Within DFT-HSE06, LiAgCrO4 (I-4, #82) (+1.2% [001] uniaxial strain) is found to have a calculated minimum direct band gap of 3.309 eV, a median photon energy of the optical transitions of 7.593 eV, an E_strained − E_unstrained of 0.161 meV per atom and a stress along the uniaxial loading direction (positive for tension) of 0.300 GPa.

CdI2-type NiO2 (-3% [0001] uniaxial strain) was studied in DD-r2SCANH, where its calculated minimum direct band gap equals 2.411 eV.

Within DFT-HSE06, CuAg3Mo2Te8 (F222, #22) is found to have a calculated minimum direct band gap of 0.594 eV.

Within HLE17, Cs2CuBrCl6 (I4/mmm) is found to have a calculated minimum direct band gap of 0.703 eV.

In the lab, unstrained SrNb2O6 (P21/c) shows a band gap of 4.18 eV (powder, UV-vis diffuse reflectance absorption edge). SrNb2O6 (P-31m, #162) (biaxial ε∥ = -0.8%, (0001) plane) was studied in vdW-DF3-opt1, where its calculated minimum direct band gap equals 3.860 eV.

Within DFT-HSE06, Li3RhH6 (C2/m, #12) is found to have a calculated minimum direct band gap of 4.835 eV.

Within DFT-HSE06, ordered Li2ScAlSe1.5S2.5 (P1, #1) is found to have a calculated minimum direct band gap of 3.850 eV.

Within DFT-HSE06, GaScBi2 (Ama2) (on the lattice of GaAlBi2) is found to have a calculated minimum direct band gap of 0.804 eV.

Within evGW0@PBEsol, ordered BaZr0.5Ti0.5O3 (P4/mmm, #123) is found to have a calculated minimum direct band gap of 4.096 eV and a median photon energy of the optical transitions of 10.06 eV.

Within GW (G₀W₀@HSE06), LaYAl2O6 (P4/mmm, #123) is found to have a calculated minimum direct band gap of 5.718 eV.

Within DFT-HSE06, ordered YAgHf0.5Zr0.5S4 (C2/m, #12) is found to have a calculated minimum direct band gap of 1.592 eV.

Within DFT-PBEsol, ordered Si0.125Ge0.875 (P-4m2, #115) (P = 4.5 GPa) is found to have a calculated minimum direct band gap of 0.449 eV.

Within GW (G₀W₀@HSE06), Sr3VN3 (Cmcm) is found to have a calculated minimum direct band gap of 2.318 eV.

monoclinic AlNbO4 (C2/m, #12) (+0.75% [010] uniaxial strain) was studied in DFT-r2SCAN, where its calculated minimum direct band gap equals 4.243 eV.

Within DD-RSH-CAM, C2H8CdI2N4Te2 (P2_1/c, #14) is found to have a calculated minimum direct band gap of 4.217 eV.

Within HISS, C16H22N2O4S (P1, #1) is found to have a calculated minimum direct band gap of 2.914 eV and a harmonic mean of the directional hole effective masses of 1.960 m_e.